Computed values

| Crystal | Symmetry | Method | Average volume per atom [Å^3/atom] | observed |
|---|---|---|---|---|
| trigonal U2N2Se | No. 164 | GGA-PBE | 17.5 | - |
| GdCl3 | R-3c | r²SCAN | 29.4 | GdCl3 (P63/m): volume 24.09 Å³/atom (diffraction) |
| triclinic YCs3F6 | No. 2 | r²SCAN | 23.8 | YCs3F6 (I4/mmm): volume 23.21 Å³/atom (diffraction) |
| orthorhombic VNa2KO4 | No. 63 | r²SCAN | 15.8 | - |
| orthorhombic PdCsF4 | No. 74 | r²SCAN | 17.5 | - |
| tetragonal Fe2BaNaO6 | No. 123 | r²SCAN | 11.2 | - |
| trigonal Y2CaTe4 | No. 164 | r²SCAN+rVV10 | 35.5 | - |
| IrTeI | P3m1 | rev-vdW-DF2 | 27.6 | - |
| hexagonal CuAcP | No. 194 | r²SCAN | 21.8 | - |
| tetragonal Co3CuSe4 | No. 121 | r²SCAN | 20.6 | - |
| orthorhombic VO (vanadium monoxide) | No. 63 | r²SCAN+U+rVV10 | 9.9 | VO (Fm-3m): volume 8.57 Å³/atom (diffraction) |
| cubic NaCuO2 (sodium cuprate(III)) | No. 227 | r²SCAN | 9.9 | NaCuO2 (C2/m): volume 11.44 Å³/atom (diffraction) |
| rhombohedral Gd8O5N4H2 | No. 160 | r²SCAN | 14.4 | - |
| orthorhombic CsOH (cesium hydroxide) | No. 36 | r²SCAN | 18.5 | - |
| cubic Mn3SiN4 | No. 215 | r²SCAN | 10.8 | - |
| orthorhombic MoTi2Ge6 | No. 21 | r²SCAN | 15.5 | - |